Calculated properties

In3Ga2AlN6 in P3m1 | DFT (PBEsol) | computed smallest direct gap 0.289 eV
silicon carbide in P63/mmc, uniaxial [11-20] strain of +2% | DFT (PBE) | density of states within about 0.2 eV of the Fermi level 0.111 states/eV per atom | energy relative to the unstrained cell 5.372 meV/atom | uniaxial stress, positive in tension 10.06 GPa
Li3Ag2 in P4/mmm | SCAN | volume 15.9 Å³ per atom
AuAlPCl in R3m | DFT (PBE) (remark: doubtful: it includes the strain energy of another functional's geometry) | formation energy -0.29 eV per atom
ZrTi7N4 in Amm2, uniaxial [001] strain of -3% | RPBE | volume 13.0 Å³ per atom
MgCu2-type ZrW2, (001) biaxial strain, ε = -2.4% | MACE-MPA-0 (machine-learned potential) | lowest optical phonon at the zone centre (negative if imaginary) 98.21 cm⁻¹
W2Mo2S7Se in P3m1, pressurized to 0.5 GPa | r²SCAN+D3(BJ) | change in volume -1.045 %
aluminium tantalate in P-4m2 | revPBE (remark: doubtful: it includes the strain energy of another functional's geometry) | formation energy -2.48 eV per atom
ZrSnS3Se in P3m1 | PBE+D3(BJ) | volume 22.9 Å³ per atom
wurtzite GaP in P63mc | DFT (PBEsol) | volume 20.1 Å³ per atom; vs observed: GaP (F-43m): volume = 20.24 Å³/atom (diffraction)
silver bismuth disulfide in R-3m, +3.6% strain along the [11-20] axis, no transverse cell relaxation | DFT (PBE) | computed band gap 0.26 eV; vs observed: unstrained AgBiS2 (alloy, Fm-3m): band gap = 0.98 eV (295 K, UV-Vis-NIR absorption)
Zr2CN in R-3m, +2% biaxial strain in the (0001) plane | DFT (PBEsol) | density of states within about 0.2 eV of the Fermi level 0.255 states/eV per atom | mean Fermi velocity 8.032 10⁵ m/s | energy relative to the unstrained cell 15.26 meV/atom | mean in-plane stress, positive in tension 9.807 GPa
LaRhSi3 in I4mm, under +2.4% shear between [100] and [001] | DFT (PBEsol) | mean distance to the nearest neighbour 2.513 Å | shortest distance from Rh to its first shell of neighbours 2.362 Å | longest distance from Rh to its first shell of neighbours 2.375 Å
rock-salt SnTe in Fm-3m, +1.6% uniaxial strain along [110] | PET-MAD-S 1.6 (machine-learned potential) | energy relative to the unstrained cell 0.950 meV/atom | uniaxial stress, positive in tension 0.580 GPa
Co2Cu3 in R-3m, (0001) biaxial strain, ε = +3% | DFT (PBEsol) | density of states within about 0.2 eV of the Fermi level 0.949 states/eV per atom | spin polarisation near the Fermi level -63.99 % | largest spin moment on one atom 1.559 μB | energy relative to the unstrained cell 22.59 meV/atom | mean in-plane stress, positive in tension 10.51 GPa
Si5Ge7 in Cm, pressurized to 3 GPa | HSE06@PBE | computed band gap 0.78 eV
Pb2TiSnO6 in P4/mmm | DFT (PBE) (remark: doubtful) | hole mass (harmonic mean over directions) 0.500 m_e
orthorhombic tridymite (SiO2) in C2221, -1% biaxial strain in the (001) plane | DFT (PBEsol) (remark: doubtful) | hole mass (harmonic mean over directions) 2.422 m_e
Cs2LiInBr6 in Fm-3m | SevenNet-0 (machine-learned potential) | lowest optical phonon at the zone centre (negative if imaginary) 15.05 cm⁻¹
monoclinic hafnia | WC | electron effective mass 1.25 electron masses
Ga2AlP2As in P3m1 | PET-OMAD-S (machine-learned potential) | elastic constant C44 36.15 GPa
TiMoN2 in P3m1 | PET-OMat-S (machine-learned potential) | volume 10.0 Å³ per atom
Hf3ZrSe8 in P-42m | DFT (PBEsol) | formation energy -1.06 eV per atom
Ge7Si3 in R3m | DFT (PBEsol) | lattice constant a 3.956 Å | lattice constant c 48.40 Å | density 4.502 g/cm³ | mean distance to the nearest neighbour 2.410 Å | shortest distance from Ge to its first shell of neighbours 2.395 Å | longest distance from Ge to its first shell of neighbours 2.457 Å